DFT results

kermesite (Sb2OS2) [P-1]; r²SCAN+rVV10; density: 4.83 g/cm³; energy above competing phases: -5 meV/atom; cohesive energy: 3.62 eV/atom; vs expt.: density = 4.68 g/cm³ (kermesite, specific gravity)
tetragonal Cd₂GeTe₄ [I4̄]; an independent-particle absorption spectrum (r²SCAN, shifted to HSE06's gap); calculated height of the onset of absorption above the band gap: 0.11 eV; birefringence at 589 nm: 0.222; refractive index at 589 nm: 4.01
monoclinic Ag₂GeMgO₄ [Pc], temperature: 600, bands: hse06, carriers: electrons, doping: 19; phonons at Γ and the response to a field (r²SCAN); static permittivity, as AMSET was given it: 9.0; polar phonon's effective energy: 42 meV
tetragonal Cu₂SnY₂ [P4/mbm]; r²SCAN; spin polarisation of the current, negative for the minority spin: 0.00 %; lowest plasma frequency of any direction: 2.80 eV; highest plasma frequency of any direction: 5.53 eV; resistivity times mean free path: 17.4 10⁻¹⁶ Ω m²; resistivity times mean free path, along the best axis: 9.7 10⁻¹⁶ Ω m²; resistivity times mean free path, along the worst axis: 28.8 10⁻¹⁶ Ω m²
orthorhombic CHgY₃ [Imma]; phonons alone in PBEsol, at 300 K; mean free path of electrons at 300 K: 2.1 nm
beta-chromium orthophosphate [Cmcm]; r²SCAN+U; gain of a spin spiral over the lowest collinear order: 0.2 meV per magnetic atom
cubic In₃RuY₄ [Im3̄m]; r²SCAN; density: 6.75 g/cm³; energy above competing phases: 90 meV/atom; cohesive energy: 4.24 eV/atom; states at Fermi level: 0.78 per eV per atom
Ti3OsB4 [Amm2]; GGA-PBEsol; density: 7.88 g/cm³; energy above competing phases: 200 meV/atom; states at Fermi level: 0.39 per eV per atom
tetragonal BeTe₂Zn [I4̄2d]; r²SCANh; static dielectric constant: 9
rhombohedral AsInSeZn [R3m]; r²SCAN; magnetic moment: 0.0 μB per atom
monoclinic Ba₂LaO₆Ru [C2/m]; r²SCAN; volume: 16 Å³ per atom; vs expt.: Ba2LaO6Ru (P-1): volume = 15.59 Å³/atom (diffraction)
rhombohedral Bi₄S₂Te [R3̄m]; r²SCAN+rVV10, with independent particles; film's extinction coefficient k at 193 nm: 1.51; film's refractive index n at 193 nm: 0.94